How well do first-principles methods describe Cu(ClO4)2·8H2O (P21/c)?

Volume. Calculations give 9.4 Å³/atom with r²SCAN+rVV10. Experiment gives 9.87 Å³/atom (273 K, diffraction).